Simulation summary

Al4TeSe2S [P3m1, no. 156] / PBE+D3(BJ) (remark: without LO-TO splitting) / highest phonon wavenumber at q = 0 (without LO–TO splitting): 460 cm^-1
C15 CaAl2 / CHGNet 0.3.0 (machine-learned potential) (remark: without LO-TO splitting) / highest phonon wavenumber at q = 0 (without LO–TO splitting): 304 cm^-1
NaAgAs [P6_3/mmc, no. 194] / WC (remark: without LO-TO splitting) / highest phonon wavenumber at q = 0 (without LO–TO splitting): 242 cm^-1
GaB3N3P [P3m1, no. 156] / PET-OMAD-S+D3(BJ) (machine-learned potential) (remark: without LO-TO splitting) / highest phonon wavenumber at q = 0 (without LO–TO splitting): 1019 cm^-1
CdZnHg2Te4 [P-42m, no. 111], uniaxially strained by +2% along [001] / CHGNet 0.3.0 (machine-learned potential) (remark: without LO-TO splitting) / highest phonon wavenumber at q = 0 (without LO–TO splitting): 128 cm^-1
YAlN2 [P3m1] / MACE-MPA-0 (machine-learned potential) (remark: without LO-TO splitting) / highest phonon wavenumber at q = 0 (without LO–TO splitting): 723 cm^-1
GeSSe, two-dimensional (2D) nanosheet / DFT-PBEsol (remark: without LO-TO splitting) / highest phonon wavenumber at q = 0 (without LO–TO splitting): 363 cm^-1
CrTa [Cmmm, no. 65] / MACE-MPA-0 (machine-learned potential) (remark: without LO-TO splitting) / highest phonon wavenumber at q = 0 (without LO–TO splitting): 221 cm^-1
InAlSb2 [P-4m2] / SCAN (remark: without LO-TO splitting) / highest phonon wavenumber at q = 0 (without LO–TO splitting): 310 cm^-1
AgAlH4 [I4_1/a, no. 88], at the lattice parameters of NaAlH4 / DFT-PBEsol (remark: without LO-TO splitting) / highest phonon wavenumber at q = 0 (without LO–TO splitting): 1484 cm^-1
Sc3HfRu8 [R3m, no. 160] / PET-OMat-S (machine-learned potential) (remark: without LO-TO splitting) / highest phonon wavenumber at q = 0 (without LO–TO splitting): 292 cm^-1
MoSeTe, sheet, -3% uniaxial strain along a shortest lattice vector / DFT-PBE (remark: without LO-TO splitting) / highest phonon wavenumber at q = 0 (without LO–TO splitting): 319 cm^-1
HgZnSe2 [P3m1, no. 156] / DFT-PBEsol (remark: without LO-TO splitting) / highest phonon wavenumber at q = 0 (without LO–TO splitting): 208 cm^-1
Na2PdC2 [P-3m1, no. 164], biaxial ε∥ = +2.4%, (0001) plane / DFT-PBEsol (remark: without LO-TO splitting) / highest phonon wavenumber at q = 0 (without LO–TO splitting): 1841 cm^-1; vs experimental value: unstrained Na2PdC2 (P-3m1): highest zone-centre phonon = 1862 cm⁻¹ (powder, Raman)
In2PN [P-4m2, no. 115] / DFT-PBE (remark: without LO-TO splitting) / highest phonon wavenumber at q = 0 (without LO–TO splitting): 416 cm^-1
strontium peroxide [I4/mmm, no. 139] / DFT-r2SCAN (remark: without LO-TO splitting) / highest phonon wavenumber at q = 0 (without LO–TO splitting): 931 cm^-1; vs experimental value: highest zone-centre phonon = 865 cm⁻¹ (powder, Raman)